Calculated properties

According to HSE06 hybrid DFT, In2GaBSb2As2 (Pmm2) has a volume of 25.7 Å³/atom.
At the HSE06 hybrid DFT level, Sr2H2O2ClBr (P3m1) shows a volume of 19.6 Å³/atom.
At the r2SCAN meta-GGA level, MnAs4 (P-1) shows a volume of 18.1 Å³/atom.
In experiments on Sc (P63/mmc), the volume is 24.97 Å³/atom (diffraction). According to TPSS, hcp Sc has a volume of 24.1 Å³/atom.
According to r2SCAN meta-GGA, RbKCaSnO4 (P2/m) (-3% biaxial strain in the (001) plane) has a volume of 14.7 Å³/atom.
According to HISS, Nb2W3Mo4 (P-3m1) has a volume of 15.9 Å³/atom.
At the DFT-LDA level, AgYScAl (F-43m) shows a volume of 20.7 Å³/atom.
According to vdW-DF2, RbRhS2 (R3m) has a volume of 23.5 Å³/atom.
According to r²SCAN+D3(BJ), GaCl2Br (C2/m) (at 3 GPa) has a volume of 25.6 Å³/atom.
At the GGA-PBEsol level, ZrTiTa2Si2 (P4mm) shows a volume of 17.0 Å³/atom.
According to PET-OMat-S (machine-learned potential), Au2Zn (Cmc2_1) has a volume of 17.3 Å³/atom.
At the PET-OMat-S+D3(BJ) (machine-learned potential) level, CuZnGaSe3 (Cm) shows a volume of 22.1 Å³/atom.
When unstrained VTe2 (C2/m) is measured, the volume is 24.47 Å³/atom (diffraction). At the r²SCAN+D3(BJ) level, 1T-VTe2 (P-3m1) (-1.5% biaxial strain in the (0001) plane) shows a volume of 25.5 Å³/atom.
According to HISS, WMoCrC3 (P-6) has a volume of 9.4 Å³/atom.
At the optB88-vdW level, Sr2TeI2 (R-3m) shows a volume of 42.4 Å³/atom.
According to LAK, Ti2LiSb3 (P-4m2) has a volume of 21.0 Å³/atom.
In the lab, TiO2 (P42/mnm) shows a volume of 10.41 Å³/atom (diffraction). According to HISS, TiO2 (Pna2_1) has a volume of 23.7 Å³/atom.
According to r²SCAN+D3(BJ)+SOC, GaAl3N2As2 (Cmm2) has a volume of 15.6 Å³/atom.
According to GGA-PBEsol, NbMo5PtAl (Pmm2) has a volume of 15.4 Å³/atom.
According to SG4, YPdAuAg (F222) has a volume of 18.1 Å³/atom.
According to GGA-PBEsol, Ta2ZnAl (I4/mmm) has a volume of 16.0 Å³/atom.
Experimentally, unstrained CdS (F-43m) has a volume of 24.81 Å³/atom (diffraction). At the r2SCAN meta-GGA level, rock-salt CdS (Fm-3m) (+1% biaxial strain in the (001) plane) shows a volume of 20.6 Å³/atom.
According to PET-OMat-S+D3(BJ) (machine-learned potential), Ga2AlAs3 (I-4m2) (at 0.5 GPa) has a volume of 22.7 Å³/atom.
According to r2SCAN meta-GGA, Cd3Zn2SeS3Te (Cm) has a volume of 25.1 Å³/atom.